{"compound": "(1 0 0)-oriented Al2CuAu surface", "space_group": "P21/m, monoclinic", "system": "6.2 Å slab", "method": "RPBE", "density of states within about 0.2 eV of the Fermi energy [states/eV per atom]": 0.335}
{"compound": "(0001)-oriented Al2Mg surface", "space_group": "P-3m1, trigonal", "system": "21.5 Å slab", "method": "rSCAN", "workfunction [eV]": 4.11}
{"compound": "Ge2STe", "space_group": "Cm, monoclinic", "method": "MACE-MPA-0 (machine-learned potential)", "formation energy [eV atom⁻¹]": -0.14}
{"compound": "WO2Cl2", "space_group": "Pmc21, orthorhombic", "method": "HSE06@PBE", "calculated lowest direct bandgap [eV]": 3.308, "measured": "WO2Cl2 (Cc): band gap 2.8 eV (UV-vis diffuse reflectance)"}